DFT results

CsCl-type CuSc by PBEsol => second-order elastic constant C44 53.00 GPa, Poisson's ratio from the Hill-averaged bulk and shear moduli 0.307, vL (polycrystal) 5.348 km s⁻¹, transverse elastic wave velocity in the polycrystal 2.822 km s⁻¹, ΘD (elastic) 368.4 K
Hf6CoSe2 (P-62m) by PBEsol => cell volume per atom 18 Å³/atom
ordered Hf0.75Ti0.25S2, 2D form, in-plane strain: -3%, biaxial by PBEsol => calculated minimum direct band gap 0.231 eV
Pd8Co4Fe (No. 12), at 8 GPa by PBEsol => near-EF spin polarization -61.55 %, maximum atom-resolved spin moment 3.007 μ_B
Mn2AlB2 MAB phase (Cmmm) by PBEsol => unit-cell edge length a 2.870 Å, lattice parameter b 11.00 Å, c lattice constant 2.798 Å, theoretical density 5.960 g/cm^3, nearest-neighbor distance averaged over all atoms 1.991 Å, minimum first-shell coordination distance d_min of Mn 2.111 Å; vs experimental value: a = 2.919, b = 11.06, c = 2.901 Å (orthorhombic Fe2AlB2-type MAB phase, ceramic, XRD Rietveld refinement, on the paper's own axes)
Y4HfRh5 (P4/mmm) by HSE06 => N(E) within ~0.2 eV of EF 0.283 states/eV per atom
NbTiO4 (No. 12) by r2SCAN => average of the 6 shortest interatomic distances from the Nb site 2.053 Å
InZr3N (No. 221), -1% uniaxial deformation along [001] by r2SCAN => cell volume per atom 18 Å³/atom
Ga2InBSb4 (No. 160) by MS1 => enthalpy of formation 0.1 eV/atom
BiY2SbO6 (No. 146) by r2SCAN (remark: doubtful) => cell volume per atom 17 Å³/atom
AlFeLa2S6 (No. 225) by PBEsol => cell volume per atom 19 Å³/atom
Al4In2As3P3 (No. 156), (0001) plane strained biaxially by -1.5% by optPBE-vdW => conduction-band effective mass 0.33 m0
K2Cs4SbP (No. 187) by PBEsol+D3(BJ) => enthalpy of formation -0.4 eV/atom
Cu2GeTe3 (copper germanium telluride) (No. 44), +1% strain along [001], no Poisson relaxation by LDA => N(E) within ~0.2 eV of EF 0.187 states/eV per atom
Pt5FeZn4 (P4/mmm) by PET-OMat-S (machine-learned potential) => second-order elastic constant C44 80.00 GPa, Poisson's ratio from the Hill-averaged bulk and shear moduli 0.334, vL (polycrystal) 4.227 km s⁻¹, transverse elastic wave velocity in the polycrystal 2.110 km s⁻¹, ΘD (elastic) 289.0 K
Pt5Rh (No. 123), (001) plane strained biaxially by +4.5% by r2SCAN => relative change in the (001) interplanar spacing -6.267 %
Sn2Te3 (No. 166), (0001) plane strained biaxially by +3.6% by TM => calculated Eg 0.0 eV
AgAuSnO2 (C2/c) by WC (remark: doubtful) => hole effective mass mh* harmonically averaged over directions 0.458 m0
BeCaNH (No. 156) by HSEsol => conduction-band effective mass 0.58 m0
SnCu3 (No. 194) by PBEsol => calculated Eg 0.0 eV; vs experimental value: SnCu3 (phase not stated): band gap = 0 eV (a metal, no gap)
TlCsSe (No. 129) by HSE06 => enthalpy of formation -0.8 eV/atom
Mg3Hg2Se5 (I-4m2), +0.75% biaxial strain in the (001) plane by HSE06 => calculated minimum direct band gap 1.446 eV, E(ε) − E(0) 0.332 meV/atom, average in-plane stress (tensile positive) 0.335 GPa
Ga4Zn2ZrHf (No. 139), (110) plane strained biaxially by -0.5% by rMS-RPBEl => calculated Eg 0.0 eV
VPd2Au (P4/mmm) by SCAN (remark: doubtful: it includes the strain energy of another functional's geometry) => enthalpy of formation -0.3 eV/atom